Computed values

ZnAgZr (#189), +2.4% shear strain between [0001] and [1-100]
functional: hybrid DFT (HSE06)
density of states within about 0.2 eV of the Fermi level: 0.606 states/eV per atom
energy relative to the unstrained cell: 1.767 meV/atom
shear stress: 1.257 GPa

Fe5B2Si (#140), +2.4% uniaxial strain along [100], other dimensions held
functional: DFT (PBEsol)
net magnetic moment: 1.03 μB per atom
experimental value: unstrained Fe5B2Si (tetragonal Cr5B3 type, I4/mcm): saturation moment per atom = 1.133 μB (ceramic, 5 K, SQUID magnetometry)

CS2 (P42/mnm)
functional: PET-OMAD-S+D3(BJ) (machine-learned potential)
remark: doubtful: it relaxed to a cell whose proportions differ from the given one's by over 8%
volume: 23.9 Å³ per atom

cubic CdS (#216)
functional: hybrid DFT (HSE06)
volume: 25.5 Å³ per atom
experimental value: volume = 24.81 Å³/atom (diffraction)

Pu2O2S (#164), +2.4% uniaxial strain along [0001]
functional: optPBE-vdW
volume: 17.6 Å³ per atom
experimental value: unstrained Pu2O2S (P-3m1): volume = 18.13 Å³/atom (diffraction)

ZnCoZrSc (#99)
functional: DFT (r2SCAN)
volume: 17.4 Å³ per atom

Ir3Ru2NiBa3As6 (#22), +2.4% biaxial strain in the (100) plane
functional: MACE-MPA-0 (machine-learned potential)
energy relative to the unstrained cell: 10.11 meV/atom
mean in-plane stress, positive in tension: 2.930 GPa

KFeO6I (P312), at 5 GPa
functional: SCAN+rVV10
largest spin moment on one atom: 1.670 μB

ordered Ga0.25In0.75P0.5Sb0.5 (#6)
functional: optB88-vdW
remark: doubtful: it includes the strain energy of another functional's geometry
formation energy: -0.09 eV per atom

Pd4OsSc5 (#123)
functional: DFT (r2SCAN)
density of states within about 0.2 eV of the Fermi level: 0.483 states/eV per atom
shear modulus (Hill average): 51.46 GPa
Young's modulus (Hill average): 136.3 GPa
elastic constant C11: 206.8 GPa
elastic constant C12: 89.73 GPa
elastic constant C13: 96.14 GPa

ordered Mg0.75Cd0.25O (#65)
functional: DFT-LDA
calculated band gap: 2.35 eV

ordered Ag2GeS2Te0.5Se0.5 (#8), +2% biaxial strain in the (001) plane
functional: DFT (r2SCAN)
volume: 24.8 Å³ per atom

ZrPdSi (Pnma), at 6 GPa
functional: DFT (PBEsol)
volume: 15.6 Å³ per atom

Pd3MnHf4 (#123), on the lattice of Ti4MnPd3
functional: DFT (r2SCAN)
bulk modulus: 283 GPa

CrNb3 (#123)
functional: SevenNet-l3i5 (machine-learned potential)
lowest optical phonon at the zone centre (negative if imaginary): 73.35 cm⁻¹

CdTa3N (#63)
functional: DFT (PBEsol)
lowest optical phonon at the zone centre (negative if imaginary): 71.40 cm⁻¹

ordered Mg0.5Hg0.5S0.25Se0.75 (#156)
functional: hybrid DFT (HSE06)
volume: 27.0 Å³ per atom

C10H3Br2Cl2IN2 (#1), at 2 GPa
functional: rVV10
volume: 14.5 Å³ per atom
experimental value: C10H3Br2Cl2IN2 (P1) at ambient pressure: volume = 16.71 Å³/atom (110 K, diffraction)

cubic SnTe, +0.5% uniaxial strain along [111]
functional: DFT (PBEsol)
volume: 30.9 Å³ per atom
experimental value: unstrained SnTe (Fm-3m): volume = 31.45 Å³/atom (diffraction)

Mg4SrO5 (#12), +4.5% biaxial strain in the (001) plane
functional: DFT (PBEsol)
volume: 11.5 Å³ per atom

Cu2BaP2 (#139)
functional: PET-OMat-S (machine-learned potential)
volume: 19.4 Å³ per atom

V2ScB6 (#191)
functional: r2SCAN+rVV10
formation energy: -0.86 eV per atom

Ta3SBr7 (#8)
functional: r2SCAN+D3(BJ)
median energy of the optical transitions: 5.344 eV

NiCo (#129)
functional: SCAN
net magnetic moment: 1.26 μB per atom
experimental value: NiCo (Fm-3m): saturation moment per atom = 1.2 μB (extrapolated to 0 K and infinite field, magnetic induction)

CsIBr6 (#12)
functional: DFT (r2SCAN)
formation energy: -0.71 eV per atom

Ni2Fe2Co3 (#44), at 15 GPa
functional: DFT (r2SCAN)
net magnetic moment: 1.68 μB per atom

ordered K0.5Na0.5TaO3 (#38)
functional: DFT-LDA
remark: doubtful: it includes the strain energy of another functional's geometry
formation energy: -2.99 eV per atom

InRbCs2F6 (#225)
functional: DFT (r2SCAN)
calculated band gap: 6.35 eV

SnPb5S3TeSe2 (Cm)
functional: WC
calculated smallest direct gap: 0.433 eV

Si2C3 (#160), at 2 GPa
functional: GFN1-xTB (tight binding)
remark: doubtful: it relaxed to a cell whose proportions differ from the given one's by over 8%
calculated band gap: 0.00 eV

SnCuAu2Te4 (#121)
functional: DFT (PBEsol)
volume: 29.6 Å³ per atom

Al4Ta2Sc (#139)
functional: DFT (PBEsol)
formation energy: -0.34 eV per atom